{"compound": "AlGaBP3", "space_group": "Cm", "method": "r2SCAN meta-GGA", "average volume per atom [Å3/atom]": 17}
{"compound": "HfLaPO6", "space_group": "P312", "method": "MACE-MPA-0 (machine-learned potential)", "elastic constant C44 [GPa]": 58.96, "Poisson's ratio ν_H in the Hill approximation": 0.316, "longitudinal wave speed c_L in a polycrystal [km/s]": 5.801, "aggregate shear-wave velocity V_S [km/s]": 3.011, "elastic Debye temperature θ_D [K]": 429.2}
{"compound": "lead indium niobate", "space_group": "Fm-3m", "method": "r2SCAN meta-GGA", "remark": "doubtful", "hole effective mass (harmonic mean over directions) [m_0]": 1.624}
{"compound": "carbon dioxide", "space_group": "P42/mnm", "system": "pressurized to 2 GPa", "method": "PET-MAD-S 1.6+D3(BJ) (machine-learned potential)", "remark": "without LO-TO splitting", "highest-frequency Γ mode without LO–TO splitting [1/cm]": 2294, "lab value": "CO2 (alpha-CO2 (cubic), Pa-3): highest zone-centre phonon 2344 cm⁻¹ (film, 65 K, infrared transmission spectroscopy)"}
{"compound": "C2H3AuClN", "space_group": "P21/m", "system": "pressurized to 0.5 GPa", "method": "HSE06+D3(BJ)", "average volume per atom [Å3/atom]": 14}
{"compound": "cadmium tin arsenide", "space_group": "Cm", "method": "HSEsol", "theoretical VBM–CBM gap [eV]": 0.0, "lab value": "CdSnAs2 (chalcopyrite, I-42d): band gap 0.26 eV (298 K)"}
{"compound": "NiBiF5", "space_group": "C2/c", "system": "spins up-up-down-down", "method": "BEEF-vdW", "maximum local spin moment [μ_B]": 1.685, "ΔE with respect to the FM-start solution [meV per Ni atom]": -17.26}
{"compound": "ZrMo3Se6Te2", "space_group": "P3m1", "method": "DFT-LDA", "density of states N(E) averaged over approximately E_F ± 0.4 eV [states/eV per atom]": 0.582}
{"compound": "Pd2TiZrSi4", "space_group": "Pm", "method": "WC", "remark": "doubtful: it includes the strain energy of another functional's geometry", "formation energy from the elements [eV/atom]": -0.6}
{"compound": "sulphur", "space_group": "Pm-3m", "system": "pressurized to 1.5 GPa", "method": "WC", "remark": "doubtful", "average Fermi velocity [10⁵ m/s]": 15.16}
{"compound": "CdGeSe", "space_group": "P3m1", "method": "rev-vdW-DF2", "bulk elastic modulus [GPa]": 36}
{"compound": "calcium hydride", "space_group": "Fm-3m", "system": "+1% biaxial (001) strain at constant perpendicular cell length", "method": "DFT-LDA", "strain energy E_s [meV/atom]": 0.757, "mean in-plane stress (negative in compression) [GPa]": 1.228}
{"compound": "Lu4Co2Sn5", "space_group": "C2/m", "method": "GGA-PBEsol", "average volume per atom [Å3/atom]": 22}
{"compound": "Mn4ScLuC4", "space_group": "F222", "system": "(001)-plane biaxial strain: +1.2%", "method": "r2SCAN meta-GGA", "average volume per atom [Å3/atom]": 11}
{"compound": "2H-silver aluminum oxide", "system": "under +1.2% shear between [11-20] and [1-100]", "method": "HSE06 hybrid DFT", "mean nearest-neighbour distance [Å]": 1.960, "min. Al–1NN distance [Å]": 1.913, "longest Al bond length in the first coordination shell [Å]": 1.929}
{"compound": "TaCu", "space_group": "P4/mmm", "method": "GGA-PBEsol", "crystallographic density D_x [g/cm^3]": 13.89, "mean nearest-neighbour distance [Å]": 2.733, "cell parameter a [Å]": 2.767, "cell parameter along the c axis [Å]": 3.817, "minimum Cu–neighbor distance d_min [Å]": 2.733}
{"compound": "H8P2ClF", "space_group": "F-43m", "method": "PET-MAD-S 1.6+D3(BJ) (machine-learned potential)", "average volume per atom [Å3/atom]": 11}
{"compound": "lanthanum gallate", "space_group": "Pm-3m", "method": "HSE06 hybrid DFT", "remark": "doubtful: it includes the strain energy of another functional's geometry", "formation energy from the elements [eV/atom]": -2.8}
{"compound": "HgBe4SSe4", "space_group": "R3m", "method": "GGA-PBEsol", "average electron effective mass [m_0]": 0.22}
{"compound": "Zn3Be2Se2Te3", "space_group": "R3m", "method": "MGGAC", "theoretical direct band gap [eV]": 2.388}
{"compound": "rubidium lead trichloride", "space_group": "R-3", "system": "+1.6% biaxial (11-20) strain at constant perpendicular cell length", "method": "r2SCAN meta-GGA", "strain energy E_s [meV/atom]": 1.299, "mean in-plane stress (negative in compression) [GPa]": 0.484}
{"compound": "GaAl3Au2Rh4Mn2Ti4", "space_group": "Fmm2", "system": "uniaxially strained by -3% along [010]", "method": "GGA-PBEsol", "remark": "doubtful", "strain energy E_s [meV/atom]": 6.683}
{"compound": "CuThPO", "space_group": "P4/nmm", "system": "(110)-plane biaxial strain: -1%", "method": "HSE06 hybrid DFT", "theoretical VBM–CBM gap [eV]": 0.0}
{"compound": "CdSe", "space_group": "P42/mnm", "system": "+4.5% biaxial strain in the (100) plane, other dimensions held", "method": "HSE06 hybrid DFT", "mean nearest-neighbour distance [Å]": 2.731, "min. Cd–1NN distance [Å]": 2.731, "longest Cd bond length in the first coordination shell [Å]": 2.787}